Computed values

GdWO4Br [P-1] / DFT-r2SCAN / net magnetic moment 0.00 μB/atom
In5Ga2 [P4/mbm] / DFT-r2SCAN / formation energy 0.07 eV/atom
InPuSn2Cl8 [P-1] / r2SCAN+rVV10 / mean electron effective mass 16.00 m_e
ZrMnPt2 [I4/mmm] / DFT-r2SCAN / resistivity times mean free path along worst axis 41.6 ×10⁻¹⁶ Ω m²
TiPt2Zn3 [C2/m] / DFT-r2SCAN / states at the Fermi level per eV per atom of its element (Ti 3d) 0.83 / states at the Fermi level per eV per atom of its element (Pt 5d) 0.14 / states at the Fermi level per eV per atom of its element (Zn 3d) 0.006
NiPt [Cmm2] / DFT-r2SCAN / net magnetic moment 0.58 μB/atom; vs measured: Ni0.5Pt0.5 (alloy, Fm-3m): saturation moment per atom = 0.22 μB (average moment per atom)
Ge2TeSe [R-3m] / DFT-r2SCAN / electron mass (in the ab plane) 0.12 m_e / electron mass (along c) 0.22 m_e
SrGa [Pnma] / DFT-r2SCAN / states at the Fermi level per eV per atom of its element (Sr 4d) 0.60 / states at the Fermi level per eV per atom of its element (Ga 4s) 0.018 / states at the Fermi level per eV per atom of its element (Ga 4p) 0.76
In2Te5 [I4/m] / r2SCAN+rVV10 / elastic constant (C16) -5.4 GPa
NbGa2 [Pnma] / DFT-r2SCAN / plasma frequency 2.78 eV / rms Fermi velocity 3.75 ×10⁵ m/s / resistivity times mean free path 26.2 ×10⁻¹⁶ Ω m² / lowest plasma frequency 2.38 eV / highest plasma frequency 3.08 eV / resistivity times mean free path along best axis 23.4 ×10⁻¹⁶ Ω m²
CuSnF6 [C2/c] / DFT-r2SCAN / electron mass (along [101]) 3.7 m_e / electron mass (along b) 13 m_e / electron mass (at 24° from a) 14 m_e
Cs6Co3Br14 [P1] / r2SCAN+U+rVV10 / mean Bader basin volume (Cs) 38.8 Å³ / mean Bader basin volume (Co) 12.8 Å³ / mean Bader basin volume (Br) 40.3 Å³